{"formula": "2H-CdI2", "xc": "r2SCAN+rVV10", "calculated band gap E_g [eV]": 2.73, "expt.": "band gap = 3.48 eV (an indirect gap, at 77 K, by optical absorption, on a single crystal)"}
{"formula": "CrWSb4", "sg": "I422", "xc": "SCAN", "DOS within ~0.4 eV of E_F [states/eV per atom]": 0.587, "spin polarization ratio near the Fermi energy [%]": 2.65, "maximum site-projected spin moment [μB]": 3.284}
{"formula": "BaPtO3", "sg": "Cmcm, No. 63", "case": "on the lattice of SrPtO3", "xc": "HSE06", "calculated band gap E_g [eV]": 2.45}
{"formula": "Ca3STe2", "sg": "I4/mmm, No. 139", "xc": "SCAN+rVV10", "harmonic mean of the directional hole effective masses [m_0]": 0.362}
{"formula": "ZrAg2", "sg": "I4/mmm, No. 139", "xc": "PET-OMAD-S (machine-learned potential)", "lowest zone-center optical phonon frequency (negative if imaginary) [cm-1]": 141.8}
{"formula": "RbMg4Sb3", "sg": "R-3m", "xc": "DD-RSH-CAM", "calculated band gap E_g [eV]": 1.28}
{"formula": "CoInO4", "sg": "P21/c", "xc": "HISS", "maximum site-projected spin moment [μB]": 0.779}
{"formula": "LiGa3As2Te2", "sg": "P-4m2, No. 115", "xc": "PBEsol", "harmonic mean of the directional hole effective masses [m_0]": 0.196, "G_H [GPa]": 19.32, "Hill-averaged Young's modulus [GPa]": 50.60, "elastic stiffness constant C11 [GPa]": 95.78, "elastic stiffness constant C12 [GPa]": 14.66}